According to LDA, manganese aluminum boride MAB phase (space group Cmmm) has a density of states within about 0.4 eV of the Fermi energy of 0.648 states/eV per atom, a spin polarization ratio near the Fermi energy of 9.83 % and a maximum local spin moment of 0.271 μ_B. Experiment gives Mn2AlB2 (Cmmm) an ordered moment of 0.71 μB (for Mn, at 1.6 K, by neutron diffraction).

According to r2SCAN+SOC, Ga_Si in CaLa2Si2 (space group P4/mbm) (sublattice concentration 1/12) has a density of states within about 0.4 eV of the Fermi energy of 0.516 states/eV per atom.